| crystal | space group | case | method | remark | result | experimental value |
|---|---|---|---|---|---|---|
| R-phase bismuth ferrite | - | - | r2SCAN+U | without LO-TO splitting | highest zone-center phonon 654 cm⁻¹ | highest zone-centre phonon = 525 cm⁻¹ (rhombohedral R3c, bulk sample, E mode, Raman spectroscopy) |
| monoclinic W$_3$Al$_8$ (10$\bar{1}$) surface | C2/m, No. 12 | - | r2SCAN | - | surface energy 2.04 J/m² | - |
| dolomite-type SrSn(BO3)2 | R-3 | - | Boltzmann equation in the hybrid HSE06 | - | share of the lattice thermal conductivity that is tunnelling between modes at 300 K by the Boltzmann equation in HSE06 2.81 %; ratio of the best direction's lattice thermal conductivity to the worst's at 300 K by the Boltzmann equation in HSE06 1.66; lattice thermal conductivity in its worst direction at 300 K by the Boltzmann equation in HSE06 5.39 W/(m K); mean width of the phonons, as a share of their frequency, in HSE06 at 300 K 1.4 %; mean lattice thermal conductivity at 300 K by the Boltzmann equation in HSE06 7.75 W/(m K) | - |
| orthorhombic LaYTe$_3$ | Pnma, No. 62 | - | r2SCAN | - | density 6.23 g/cm³; energy above competing phases 14 meV/atom; cohesive energy 4.75 eV/atom | - |
| orthorhombic PdSn$_4$ | Ccce, No. 68 | - | r2SCAN+rVV10 | - | formation energy -0.19 eV per atom | formation enthalpy = -135 kJ/mol |
| monoclinic gadolinium sesquichloride | C2/m, No. 12 | temperature: 300 | Boltzmann equation in the hybrid HSE06 | without scattering by spins | mean lattice thermal conductivity at 300 K by the Boltzmann equation in HSE06 2.76 W/(m K); lattice thermal conductivity in its worst direction at 300 K by the Boltzmann equation in HSE06 0.76 W/(m K); ratio of the best direction's lattice thermal conductivity to the worst's at 300 K by the Boltzmann equation in HSE06 6.37 | - |
| monoclinic strontium orthogermanate | P2$_1$/c, No. 14 | - | r2SCAN+rVV10 | - | magnetic moment 0.00 μB per atom | - |
| Hf4GaN2 | P63/mmc | (0001) surface | r2SCAN | - | work function 4.55 eV | - |